Calculated properties

Ni3Fe5Ti2Zr2 [P63/mmc, No. 194] | PBE | magnetic moment per atom 0.5 μ_B/atom
Co6MgGe6 [P6/mmm, No. 191], ε_biax = +3% in the (0001) plane, all other strains zero | PBEsol | mean NN distance 2.437 Å | shortest bond length from Ge to its first coordination sphere 2.414 Å | longest Ge–neighbour distance in the first coordination sphere 2.656 Å
sodium ferrite [C2/m, No. 12], biaxially strained by +2% in the (001) plane | AM05 | magnetic moment per atom 0.0 μ_B/atom; vs experiment: unstrained NaFeO2 (R-3m): saturation moment per atom = 1.25 μB (in a saturating field, pulsed-field magnetization to 25 T)
Cu2NiPt [C2/m, No. 12], at 3 gigapascals | PBE | DOS at E_F 0.578 states/eV per atom | average Fermi velocity 4.663 10⁵ m/s
hafnium germanate [I-4m2, No. 119] | PET-OMat-S (machine-learned potential) | Hill shear modulus 57.71 GPa | isotropic Young's modulus in the Voigt–Reuss–Hill (VRH) scheme 155.9 GPa | C11 299.7 GPa | C12 101.6 GPa | C13 131.9 GPa | C33 236.8 GPa
Ni3Co2Si10 [Immm, No. 71], +2.4% [010] uniaxial strain | MACE-MPA-0 (machine-learned potential) | volume 13 A^3/atom
Pb2GaNbO6 [Amm2] | PBEsol | volume 13 A^3/atom
zinc-blende ZnS [F-43m, No. 216], ε_biax = +1% in the (001) plane, all other strains zero | CHGNet 0.3.0 (machine-learned potential) | energy relative to the unstrained structure 1.398 meV/atom | mean in-plane stress σ_∥ (positive = tensile) 1.135 GPa
beta-ditantalum nitride, -1.2% [0001] uniaxial strain | PBE | volume 13 A^3/atom
PbMg3F8 [Pm-3m, No. 221] | PBE | volume 12 A^3/atom
NaLiNb2O6 [R3], +1% biaxial strain in the (0001) plane | PBEsol | volume 12 A^3/atom
cesium hexachlorogermanate [Fm-3m, No. 225], ε_biax = -2.25% in the (001) plane, all other strains zero | PBEsol | min. optical phonon freq. at Γ (imag. as negative) 54.30 cm-1 | mean electronic dielectric constant ε_∞ 3.124 | direction-averaged n(0) 1.768; vs experiment: unstrained Cs2GeCl6 (I1_1, Fm-3m): refractive index = 1.68 (at 589 nm)